Computed values

tetragonal WMoGe$_{2}$Si$_{2}$(110) slab [P4/mmm], 6.9 Å film | DFT (r2SCAN) | surface energy 2.09 J m-2
BaSr2Ca3 [P4/mmm] | DFT (PBEsol) | lowest zone-center optical phonon frequency (negative if imaginary) 52.99 cm⁻¹
Ta3Nb4Co6 [R-3m], (10-11) surface, 8.4 Å film | HISS | density of electronic states g(E) within roughly 0.2 eV on either side of the Fermi level 0.702 states/eV per atom
TbTaO4 [C2/c], (010) surface, 5.5 Å film | SevenNet-l3i5 (machine-learned potential) | surface energy 1.19 J m-2
tetragonal Ti$_{3}$WCo$_{2}$ [P4/mmm] | r²SCAN+rVV10 | density of electronic states g(E) within roughly 0.4 eV on either side of the Fermi level 0.875 states/eV per atom
orthorhombic CrIr$_{3}$ [Pmmn] | mBEEF | density of electronic states g(E) within roughly 0.4 eV on either side of the Fermi level 0.860 states/eV per atom
tetragonal Sc$_{4}$NiIn$_{3}$ [P4/mmm], Pb atom occupying an In lattice site (site 1 of 2), 1 in 12 | BLYP | density of electronic states g(E) within roughly 0.4 eV on either side of the Fermi level 0.799 states/eV per atom | largest atomic spin magnetic moment 0.001 μ_B
monoclinic KNaLi$_{2}$Ti$_{2}$Cr$_{2}$Se$_{8}$ [C2/m] | DFT (r2SCAN) | mean atomic volume 21.0 A^3/atom
monoclinic In$_{2}$GaBP$_{4}$ [Pm], neutral P monovacancy (site 4 of 4), 32-atom cell, from the pure elements | SevenNet-l3i5 (machine-learned potential) | defect formation energy 0.72 eV
monoclinic Ag$_{8}$In$_{3}$ [C2/m] | DFT (PBEsol) | calculated band gap 0.00 eV
HfZrVN3 [Imm2] | SevenNet-l3i5 (machine-learned potential) | mean atomic volume 11.0 A^3/atom
monoclinic GaAlB$_{2}$P$_{4}$ [Cm] | BEEF-vdW | electron band mass 0.39 mₑ
monoclinic Ag$_{4}$Al$_{3}$(001) slab [C2/m], 13.0 Å film | DFT (r2SCAN) | density of electronic states g(E) within roughly 0.2 eV on either side of the Fermi level 0.295 states/eV per atom
monoclinic CaTiF$_{6}$ (calcium hexafluorotitanate) [C2/m], (100) slab, 12.3 Å film | DFT (PBEsol) | IP 9.24 eV
hexagonal FeB (iron monoboride) [P$\bar{6}$m2] | hybrid DFT (HSE06) | mean atomic volume 7.8 A^3/atom; vs expt.: FeB (Pnma): volume 8.23 Å³/atom (300 K, diffraction)
trigonal Y$_{3}$IrAg$_{2}$ [P$\bar{3}$m1] | vdW-DF3-opt2 | density of electronic states g(E) within roughly 0.2 eV on either side of the Fermi level 0.689 states/eV per atom